First-principles data

- Ta₂Al₃ [I4/mmm, tetragonal]: DFT (r2SCAN) calculated bandgap energy 0.00 eV
- PbCd3S4 [Pm], +2.25% biaxial strain in the (001) plane: DFT (PBEsol) calculated bandgap energy 0.87 eV
- Ba2SeH2 [I4/mmm], +0.8% uniaxial strain along [100]: hybrid DFT (HSE06) calculated bandgap energy 2.96 eV
- LiNiO6I [P312]: LC-ωPBE calculated bandgap energy 8.35 eV
- Ni₂AgCu₅ [C2/m, monoclinic]: DFT (r2SCAN) calculated bandgap energy 0.00 eV
- InGaAsSb [P4/mmm, tetragonal]: BEEF-vdW calculated bandgap energy 0.00 eV
- V₅Ru₃ [P4/mmm, tetragonal], +2.25% isotropic strain within the (001) plane: hybrid DFT (HSE06) calculated bandgap energy 0.00 eV
- MnAlSn [P4/nmm, tetragonal], UUDD spin arrangement: WC calculated bandgap energy 0.00 eV
- SrCdF4 [I41/a]: hybrid DFT (HSE06) calculated bandgap energy 6.57 eV
- BaCu2GeS4 [I-42m]: RS-DDH calculated bandgap energy 1.96 eV; vs observed: BaCu2GeS4 (P3121): band gap 2.47 eV (powder)
- hexagonal dirubidium hexafluoromanganate, antiferromagnetic order between adjacent (0001) planes: hybrid DFT (HSE06) calculated bandgap energy 5.67 eV
- Zn₂LaBiO₆ [R3̄, rhombohedral]: hybrid DFT (HSE06) calculated bandgap energy 3.46 eV